Computed values

Within PET-MAD-S 1.6 (machine-learned potential), orthorhombic PdIn (Pnma) is found to have a cell volume per atom of 18.2 Å³ per atom.
Mg3HgZn4Se8 (P3m1) was studied in GGA-PBEsol (remark: doubtful), where its average κL at 300 K equals 2.976 W m⁻¹ K⁻¹, its c-axis component of the lattice thermal conductivity tensor at 300 K equals 1.076 W m⁻¹ K⁻¹ and its mean κ_lat of the monoisotopic crystal at T = 300 K equals 3.094 W m⁻¹ K⁻¹.
Within GGA-PBEsol, hexagonal ordered K₂NaP₀.₅As₀.₅ (P6̄m2) is found to have an E_f of -0.32 eV per atom.
trigonal MgZn₅O₆ (P3̄m1) (at 12 GPa) was studied in r2SCAN+D3(BJ)-ATM (remark: without LO-TO splitting), where its ω_max(Γ) equals 664 cm^-1.
hexagonal Al₃As₂Sb (P6₃mc) was studied in r²SCAN, where its E_f equals -0.47 eV per atom.
Within GGA-PBEsol, trigonal Mn₆N (P3̄1m) (+1.6% biaxial strain in the (0001) plane, other dimensions held) is found to have a theoretical bandgap of 0.00 eV.
cubic ordered Ba₀.₂₅Sr₀.₇₅Cl₂ (Pm3̄m) was studied in GGA-PBEsol, where its me* equals 0.58 m0.
In experiments on K2OsO2Cl4 (I4/mmm), the volume is 23.76 Å³/atom (diffraction). Within MS0, tetragonal K₂OsO₂Cl₄ (I4/mmm) is found to have a cell volume per atom of 24.1 Å³ per atom.
tetragonal FeCu₂Zn₄ (I4/mmm) was studied in r²SCAN, where its net magnetic moment μ equals 0.36 μ_B/atom.
Within r²SCAN, rhombohedral BiGaO₃ (R3c) is found to have a lowest q = 0 optical phonon frequency ν_opt (minus sign if imaginary) of 81.47 cm^-1, an average κL at 300 K of 4.211 W m⁻¹ K⁻¹, an in-plane (⊥ c) lattice thermal conductivity at 300 K of 3.975 W m⁻¹ K⁻¹ and a mean κ_lat of the monoisotopic crystal at T = 300 K of 4.213 W m⁻¹ K⁻¹.
Within HLE17, orthorhombic Hf₂MoN₃ (Immm) is found to have a theoretical bandgap of 0.00 eV.
Within SevenNet-0 (machine-learned potential), Cu2BiAlOSe3 (P1) is found to have a bulk modulus B of 51 GPa.